## CoIrGe2 [Pmn2_1], +1% uniaxial strain along [010]
PET-MAD-S 1.6 (machine-learned potential) results
cell volume per atom: 14 Å^3/atom

## ScF3 [Pm-3m]
vdW-DF-cx results
cell volume per atom: 16 Å^3/atom
observed: volume = 16.15 Å³/atom (300 K, diffraction)

## C54 TiGe2 [Fddd]
optPBE-vdW results
cell volume per atom: 16 Å^3/atom
observed: volume = 15.97 Å³/atom (diffraction)

## plattnerite (PbO2), +2.4% biaxial strain in the (100) plane
DFT (LDA) results
cell volume per atom: 14 Å^3/atom
observed: unstrained PbO2 (P42/mnm): volume = 13.88 Å³/atom (diffraction)

## Sc4TiC4 [I4/m]
DFT-r2SCAN results
cell volume per atom: 14 Å^3/atom

## BaCaIn2Al2Te8 [P422], -2% biaxial strain in the (001) plane
DFT-PBEsol results
cell volume per atom: 33 Å^3/atom

## NaSnP [R3m]
DFT-r2SCAN results
cell volume per atom: 26 Å^3/atom

## CuInSe2 [P-4m2]
DFT (LDA) results
cell volume per atom: 24 Å^3/atom
observed: CuInSe2 (I-42d): volume = 24.24 Å³/atom (diffraction)

## Pb2HgZnTe4 [Pmm2]
DFT-r2SCAN results
cell volume per atom: 39 Å^3/atom

## CdZn3Se2Te2 [Pm], -2.4% biaxial strain in the (010) plane
Stillinger-Weber (force field) results
cell volume per atom: 26 Å^3/atom

## ZnCdHg2S4 [I-4]
optB88-vdW results
cell volume per atom: 25 Å^3/atom

## MgCd5S4Te2 [P1]
DFT-HSE06 results
cell volume per atom: 28 Å^3/atom

## MgLaCu2 [Fm-3m]
SevenNet-l3i5 (machine-learned potential) results
cell volume per atom: 20 Å^3/atom

## Hf2Mn3Fe [R-3m], +2% uniaxial strain along [0001]
SevenNet-l3i5 (machine-learned potential) results
cell volume per atom: 14 Å^3/atom

## Sc3ZnGa2 [P4/mmm]
DFT-PBEsol results
cell volume per atom: 18 Å^3/atom

## LiMg3La2Pd4 [C222]
DFT-r2SCAN results
cell volume per atom: 21 Å^3/atom